{"formula": "iron(II) oxide (FeO)", "sg": "Immm", "case": "(010)-oriented surface, on: cation", "xc": "r2SCAN+U", "adsorption energy of NH3 on a metal or metalloid ion [eV]": -1.36}
{"formula": "As2TeSe2", "sg": "P21/c", "xc": "r2SCAN+rVV10", "volume [Å³/atom]": 28}
{"formula": "Fe3InGe2", "sg": "P6/mmm", "case": "(30-31)-oriented surface", "xc": "DFT-r2SCAN", "surface energy [J/m2]": 1.4}
{"formula": "Mg2CdTe3", "sg": "Cc", "case": "neutral Mg-site vacancy, in the magnesium-rich limit", "xc": "r2SCAN+rVV10", "formation energy [eV]": 4.3}
{"formula": "CdIn2GeN4", "sg": "Pmn21", "xc": "DFT-HSE06", "computed least direct gap [eV]": 1.40, "computed band gap with spin-orbit coupling [eV]": 1.40}
{"formula": "neodymium orthoferrite (NdFeO3)", "xc": "HSE06 (on a learned potential's structures, which DFT didn't relax again where its forces were small, with any size correction from that potential's own relaxations, and in HSE06's lattice)", "remark": "here with no correction for the supercell's size", "migration barrier for O by vacancies along the easiest path, by HSE06 [eV]": 0.50}
{"formula": "Sc2GeTe4", "sg": "Imma", "xc": "r2SCAN+rVV10", "formation energy [eV/atom]": -1.0}
{"formula": "tristrontium magnesium disilicate (Sr3MgSi2O8)", "sg": "C2/c", "xc": "DFT-r2SCAN", "net magnetic moment [μB/atom]": 0.0}
{"formula": "Pd15InBi4", "sg": "P4/mmm", "case": "(115)-oriented surface", "xc": "DFT-r2SCAN", "work function [eV]": 4.5}
{"formula": "BiGa2S4", "sg": "P4/nnc", "xc": "DFT-r2SCAN", "electronic permittivity by r2SCAN": 6.59}
{"formula": "InAsO3", "sg": "R3m", "case": "(11-20) surface", "xc": "r2SCAN+rVV10", "remark": "a learned potential puts a cut that couldn't be used 0.08 J/m² lower", "semilocal electron affinity [eV]": 4.20, "semilocal ionisation energy [eV]": 7.86}
{"formula": "Sc3Co2In4", "sg": "P-6", "xc": "DFT-r2SCAN", "remark": "the magnetic order is undecided", "net magnetic moment [μB/atom]": 0.1}
{"formula": "LiLaSe2", "sg": "P21/c", "xc": "DFT-HSE06", "computed least direct gap [eV]": 2.52, "computed band gap with spin-orbit coupling [eV]": 2.16}
{"formula": "Al32Si15CTe16", "sg": "P-4", "xc": "HSEsol", "computed band gap [eV]": 1.4}
{"formula": "CaTaO2N", "sg": "Pmc21", "xc": "HSE06 (on a learned potential's structures, which DFT didn't relax again where its forces were small, with any size correction from that potential's own relaxations, and in HSE06's lattice)", "migration barrier for O by vacancies along the easiest path, by HSE06 [eV]": 0.42}
{"formula": "Rb2PrCl5", "sg": "Pnma", "xc": "r2SCAN+rVV10", "volume [Å³/atom]": 29}
{"formula": "Nb3Co4B7", "sg": "Cmcm", "xc": "DFT-r2SCAN", "formation energy [eV/atom]": -0.6}
{"formula": "beta-manganese pyrovanadate", "sg": "C2/m", "xc": "r2SCAN+U+rVV10", "density [g/cm³]": 3.90, "energy above competing phases [meV/atom]": -5, "measured": "density = 3.8 g/cm³ (thortveitite type, X-ray)"}
{"formula": "ZnGa2GeN4", "sg": "I-42m", "case": "(110)-oriented surface", "xc": "r2SCAN+rVV10", "semilocal electron affinity [eV]": 4.09, "semilocal ionisation energy [eV]": 6.18}
{"formula": "L21 Ru2CrSn", "xc": "DFT-r2SCAN", "shear modulus [GPa]": 128, "Young's modulus [GPa]": 323}
{"formula": "marcasite-type osmium ditelluride", "xc": "DFT-r2SCAN", "volume [Å³/atom]": 23, "measured": "OsTe2 (Pa-3): volume = 21.81 Å³/atom (diffraction)"}
{"formula": "LiGa3As2Te2", "sg": "P-4m2", "case": "neutral Ga vacancy, Ga-rich", "xc": "DFT-r2SCAN", "formation energy [eV]": 3.2}
{"formula": "Ag16PdSn7Te16Se8", "sg": "Pm", "xc": "r2SCAN+rVV10", "bulk modulus [GPa]": 43}
{"formula": "triclinic bismuth tantalate", "case": "interstitial Fe atom", "xc": "the study of a defect (r2SCAN, against HSE06's band edges)", "defect's formation energy in mid-gap, under the growth that favours it [eV]": 1.57, "interstitial's formation energy in mid-gap, from its element [eV]": 0.98}